Calculated properties

Within r2SCAN meta-GGA, hexagonal Ge$_{3}$WN$_{6}$ [P-6m2] is found to have a mean atomic volume of 12.5 Å³ per atom.
Within r2SCAN+rVV10, rock-salt SnSe is found to have a mean atomic volume of 26.8 Å³ per atom. Measurements on it find a volume of 27.27 Å³/atom (diffraction).